Simulation summary

When RuCo4Si10 (C2/m) (-1.5% uniaxial strain along [010]) is calculated with PBE, the atomic volume is 13.1 A^3/atom.

When IrPdNi2Si2Ge2 (Pm, No. 6) is calculated with PET-OMat-S (machine-learned potential), the formation energy is -0.43 eV per atom.

We ran PBE on gallium phosphide (R-3m, No. 166) and found that its computed minimum direct energy gap is 1.173 eV. Experimentally, GaP (F-43m) has a smallest direct gap of 2.89 eV.

When CsBiF4 (R-3m, No. 166) (at 6 GPa) is calculated with LDA, the hole eff. mass (directional harmonic avg.) is 1.540 m_e.

When ZnSiO3 (R32) (+2.4% uniaxial strain along [0001]) is calculated with PBE, the me* is 0.30 m_e.

When Li2TaNbO6 (R3, No. 146) (+2.25% shear strain between [11-20] and [0001]) is calculated with PBE, the me* is 1.13 m_e.

We ran optB88-vdW on WReTe4 (P-6m2, No. 187) and found that its N(E) within ~0.2 eV of EF is 0.596 states/eV per atom.

When Ga2AlN3 (Cmc21, No. 36) is calculated with PBEsol, the computed minimum direct energy gap is 2.603 eV. In the lab, Ga2AlN3 (alloy, P63mc) shows a band gap of 4.09 eV (film, photoluminescence peak).

We ran PBE on GaAlO3 (R-3, No. 148) (+1.5% biaxial strain in the (0001) plane, other dimensions held) and found that its half-trace of the in-plane stress tensor (compression negative) is 7.702 GPa.

When AuInSi (I4mm, No. 107) (on the lattice of CuInSi) is calculated with PBEsol, the N(E) within ~0.2 eV of EF is 0.373 states/eV per atom and the Fermi velocity averaged over the Fermi surface is 11.22 10⁵ m/s.

When Ta6NbC7 (Immm) (+2% biaxial strain in the (010) plane, other dimensions held) is calculated with r²SCAN (remark: doubtful), the ΔE vs. the undeformed cell is 23.20 meV/atom.

We ran PBE on ScIr2 (Fd-3m, No. 227) (on the lattice of ScNi2) and found that its avg. NN distance rNN is 2.584 Å and its mean distance d_avg of the 6 nearest atoms from the Ir site is 2.443 Å.